Calculated properties

Within r2SCAN meta-GGA, ordered AgThNTe0.5Se0.5 (P4mm, no. 99) is found to have a crystallographic density Dx of 9.01 g cm⁻³ and a cohesion energy of 5.39 eV/atom.
Within HSEsol, Th3SbAs3 (P213) is found to have a V/N of 25 A^3/atom.
Within r2SCAN+rVV10, As2 S1 Se1 Te1 (0 1 0) (P2_1/c, no. 14) is found to have a surface energy σ of 0.2 J m⁻².
Within r2SCAN meta-GGA, niobium dioxide fluoride (I-4, no. 82) is found to have a net spin moment of 0.0 μ_B/atom.
Within r2SCAN meta-GGA, La2 Na1 O11 Os3 (Pn-3, no. 201) is found to have a crystallographic density Dx of 8.40 g cm⁻³ and a cohesion energy of 5.78 eV/atom.
Within r2SCAN meta-GGA, the (01-11) surface of CaZn2P2 (P-3m1) is found to have an IP of 4.0 eV. When CaZn2P2 (P-3m1) is measured, the ionisation energy is 5 eV (powder, photoelectron yield spectroscopy).
TlAs (F-43m) was studied in r2SCAN+rVV10, where its V/N equals 30 A^3/atom.
Within HSEsol, Cs1 N3 O2 W2 (P321, no. 150) is found to have a computed bandgap energy of 3.3 eV.